First-principles data

With PET-OMat-S (machine-learned potential), we obtain for In4NPAs2 (P1) an E_f of -0.06 eV/atom.

With HSE06@PBE, we obtain for ordered Ge1.5Si1.5N4 (C2) (+1.2% biaxial strain in the (010) plane) a computed minimum direct band gap of 4.193 eV.

With DFT (r2SCAN), we obtain for ordered W0.25Mo0.75C (P6_3/mmc) (+1.2% biaxial strain in the (0001) plane) a strain along the (0001) plane normal of -0.647 %.

Calculations on corundum V2O3 (R-3c) (+1.5% shear strain between [0001] and [1-100]) with DFT-PBEsol (remark: doubtful) yield a density of states N(E) averaged over approximately E_F ± 0.2 eV of 0.308 states/eV per atom and a spin polarization near the Fermi level of 19.59 %.

Calculations on ordered Ge0.125Si0.875C (P3m1) with r²SCAN+rVV10 yield a harmonic mean of the directional hole effective masses of 0.602 mₑ.

Calculations on Ti8CN3 (C222) (at 12 GPa) with r²SCAN+rVV10 yield a computed energy band gap of 0.00 eV.

With optB88-vdW, we obtain for CuInS (Pma2) a density of states N(E) averaged over approximately E_F ± 0.4 eV of 0.194 states/eV per atom.

With PET-MAD-S 1.6+D3(BJ) (machine-learned potential), we obtain for ordered GaAs0.875P0.125 (P3m1) (-2.4% biaxial strain in the (0001) plane, other dimensions held) a minimum optical phonon frequency ω_min at the Γ point (imaginary modes negative) of 30.95 1/cm.

Calculations on moissanite-6H (SiC) (started as P63mc (form 2)) with GFN1-xTB (tight binding) yield a computed minimum direct band gap of 2.961 eV. When SiC (3C, F-43m) is measured, the smallest direct gap is 6.0 eV (298 K).

Calculations on Mn2FeCo (Pmm2) with DFT-PBE (remark: doubtful) yield a compression modulus of 291 GPa.

Calculations on InCuAu2 (Pmmm) with DFT-PBEsol yield a minimum optical phonon frequency ω_min at the Γ point (imaginary modes negative) of 43.85 1/cm.

With DFT-PBEsol, we obtain for ordered FeS0.5Se0.5 (P2_1/m) an average nearest-neighbor distance at the 6-coordinate Fe site of 2.430 Å.

With PBEsol+D3, we obtain for NiAs-type MgTe (P63/mmc) a compression modulus of 50 GPa.

With PET-OMat-S (machine-learned potential), we obtain for La2Zr2O7 (Fd-3m) (+1% uniaxial strain along [111], other dimensions held) a total energy per atom referenced to zero strain of 1.183 meV atom⁻¹ and a uniaxial normal stress (compression negative) of 2.579 GPa.

With PBE+D3(BJ), we obtain for TaSnTe4 (P2/m) an average nearest-neighbor distance at the 3-coordinate Te site of 2.899 Å.

With DFT-PBE, we obtain for Ti3Si3N8 (R-3m) an E_f of -1.00 eV/atom.

Calculations on ordered PbS0.5Se0.5 (P3m1) with DFT (LDA) yield an average volume per atom of 31.7 Å³ per atom.

With DFT-PBE, we obtain for ferroelectric NbLiO3 (R3c) (-0.5% uniaxial strain along [1-100]) a lattice parameter a of 5.168 Å, a c of 14.02 Å, a mass per unit volume of 4.529 g/cm3, a ⟨d_NN⟩ of 1.921 Å, a shortest O–neighbor distance in the first coordination shell of 1.882 Å and a d_max from O to its first coordination shell of 2.274 Å. When unstrained NbLiO3 (R3c) is measured, a = 5.148, c = 13.848 Å (powder XRD) and the density is 4700 kg/m³ (single crystal, trigonal 3m).

With DFT-PBE, we obtain for AgSb2Au (Cmmm) (at 1.5 GPa) an average volume per atom of 23.3 Å³ per atom.

With DFT-PBEsol, we obtain for Ca3Ce3CdPb (R-3m) an E_f of -0.05 eV/atom.

With DFT-PBEsol, we obtain for rhombohedral TiBaO3 (-1% biaxial strain in the (0001) plane) a strain along the (0001) plane normal of 0.351 %.

With DFT-PBEsol, we obtain for vacancy-ordered double perovskite WCs2Cl6 (Fm-3m) a density of states N(E) averaged over approximately E_F ± 0.2 eV of 1.296 states/eV per atom, a G_H of 6.51 GPa, a Hill Young's modulus E_H of 16.68 GPa, a C11 of 19.46 GPa, a C12 of 9.36 GPa and a C44 of 7.71 GPa.

Calculations on Mn10Ba3O17 (R-3m) with DFT (r2SCAN) yield a maximum local spin moment of 4.290 Bohr magnetons.

Calculations on HfSiC2 (P3m1) with DFT (LDA) (remark: doubtful: it includes the strain energy of another functional's geometry) yield an E_f of -0.05 eV/atom.